BeHgZnTe3 (P3m1, No. 156) was studied in DFT (PBE), where its computed electronic band gap equals 0.48 eV.

Within MS2, fluorite-type ScH2 is found to have a computed electronic band gap of 0.00 eV.

Within GLLB-SC, 2H-SiC (-1.5% biaxial strain parallel to (0001)) is found to have a computed electronic band gap of 3.56 eV. In the lab, unstrained SiC (2H, P63mc) shows a band gap of 3.3 eV (indirect).

Within HSE06@PBE, InBN2 (P-4m2, No. 115) (-0.5% biaxial strain parallel to (110)) is found to have a computed electronic band gap of 2.02 eV.

zinc-blende BP (F-43m) (at 10 GPa) was studied in GFN1-xTB (tight binding), where its computed electronic band gap equals 2.01 eV. When BP (F-43m) at ambient pressure is measured, the band gap is 2.0 eV (300 K).

BaAgSF (P4/nmm, No. 129) was studied in HSE06+D3(BJ), where its computed electronic band gap equals 2.69 eV.

Within PBE0@PBE, cubic CdSe (F-43m, No. 216) is found to have a computed electronic band gap of 2.08 eV. In the lab, CdSe (F-43m) shows a band gap of 1.7 eV (sphalerite, 300 K, direct).

Within GW (G0W0 from PBE), rutile-type SiO2 (uniaxial strain ∥ [110]: -1%) is found to have a computed electronic band gap of 8.34 eV. As measured, unstrained SiO2 (P42/mnm) has an optical gap of 8.75 eV (single crystal, 290 K, optical absorption threshold).

purple plague (AuAl2) (+1% biaxial strain parallel to (001)) was studied in AM05, where its computed electronic band gap equals 0.00 eV. Experimentally, unstrained AuAl2 (Fm-3m) has a band gap of 0 eV (a metal, no gap).

Within GW (G0W0 from PBE), perovskite KMgF3 (Pm-3m) (at 6 GPa) is found to have a computed electronic band gap of 12.02 eV.

Within r²SCAN+D3(BJ), CdHgTe2 (P-4m2) is found to have a computed electronic band gap of 0.34 eV.

Within LAK, LuIr (Pm-3m, No. 221) (cell parameters taken from ScIr) is found to have a computed electronic band gap of 0.00 eV.

Within DFT (PBEsol), AlNbC2 (P3m1, No. 156) is found to have a computed electronic band gap of 0.00 eV.

Within PBE0, β-HgS (F-43m) is found to have a computed electronic band gap of 0.00 eV. Experiment gives HgS (F-43m) an optical gap of 0.54 eV (film, absorption edge from transmission and reflection).

SnSi5 (I-4m2) (+3% biaxial strain in the (001) plane, other dimensions held) was studied in DFT (PBEsol), where its computed electronic band gap equals 0.21 eV.

Within HSEsol, ScInN2 (R3m) is found to have a computed electronic band gap of 2.26 eV.

rutile SnO2 (-1.6% biaxial strain parallel to (001)) was studied in PBE+rVV10L, where its computed electronic band gap equals 1.06 eV. When unstrained SnO2 (P42/mnm) is measured, the band gap is 3.6 eV (bulk).

phi-AgIn2 (I4/mcm) (-0.5% biaxial strain in the (001) plane) was studied in AM05, where its computed electronic band gap equals 0.00 eV. In the lab, unstrained AgIn2 (C16, I4/mcm) shows a band gap of 0 eV (a metal, no gap).

RhTe (P63/mmc) was studied in HSE06 hybrid DFT, where its computed electronic band gap equals 0.00 eV.

Within HSE06@PBE, ZnSe (-2% biaxial strain parallel to (001)) is found to have a computed electronic band gap of 2.40 eV. When unstrained ZnSe (cubic, F-43m) is measured, the band gap is 2.6 eV.

AlZrC2 (R-3m) was studied in r2SCAN meta-GGA, where its computed electronic band gap equals 0.00 eV.

CaCN2 (R-3m, No. 166) (-0.8% biaxial strain parallel to (0001)) was studied in DFT (PBE), where its computed electronic band gap equals 3.71 eV.

BN (Fmm2, No. 42) was studied in HSE06@PBE, where its computed electronic band gap equals 4.62 eV. When BN (phase not stated) is measured, the band gap is 6.0 eV (indirect).

Within optB86b-vdW, rutile GeO2 (+4.5% equibiaxial strain in (100), other strain components zero) is found to have a computed electronic band gap of 0.37 eV. As measured, unstrained GeO2 (rutile, P42/mnm) has an optical gap of 5.35 eV (direct-allowed transition).

Within DFT (PBEsol), ordered Hg0.5Cd0.5Se (R3m, No. 160) is found to have a computed electronic band gap of 0.00 eV.

Ag (+4.5% shear deformation between [001] and [110]) was studied in PBE+SOC, where its computed electronic band gap equals 0.00 eV. Experimentally, unstrained Ag (Fm-3m) has a band gap of 0 eV (a metal, no gap).

Within r²SCANh, Cu2HgI4 (P-42m, No. 111) is found to have a computed electronic band gap of 1.24 eV. In the lab, Cu2HgI4 (I-42m) shows a band gap of 1.96 eV (film, optical measurement).

GeSiC2 (P-6m2) (+1.5% shear strain between [11-20] and [0001]) was studied in HSE06@PBE, where its computed electronic band gap equals 2.09 eV.

rock-salt BaS (-2% biaxial strain parallel to (001)) was studied in DFT (PBEsol), where its computed electronic band gap equals 1.88 eV. In experiments on unstrained BaS (Fm-3m), the band gap is 4.0 eV.

Within DFT-LDA, MoCoCu2 (P4mm, No. 99) (cell parameters taken from TiCoCu2) is found to have a computed electronic band gap of 0.00 eV.

Within DFT (PBEsol), IrPd (P4/mmm, No. 123) is found to have a computed electronic band gap of 0.00 eV.

ordered Ga0.5Sc0.5N (P3m1, No. 156) was studied in HSEsol, where its computed electronic band gap equals 3.44 eV.